Relaxed structures from a DFT study of AlSb (F-43m) with Se on 6.25% of the Sb sites (1.1×10²¹ cm⁻³); periodic array of neutral dopants, at the undoped r2SCAN+rVV10 lattice

They can include metastable forms, forms that only their symmetry keeps from distorting, and reference structures, such as a clean host or a free molecule. Many lattices were held, and may come from another functional.

A doped cell (Al16Sb15Se), relaxed in r2SCAN on the undoped crystal's lattice:
{"group": "I-43m", "cell": {"a": 12.316}, "sites": [["Al", "8c", 0.1222, 0.1222, 0.8778], ["Al", "24g", 0.1245, 0.3742, 0.6258], ["Sb", "6b", 0, 0, 0.5], ["Sb", "24g", 0.0006, 0.2482, 0.2482], ["Se", "2a", 0, 0, 0]]}
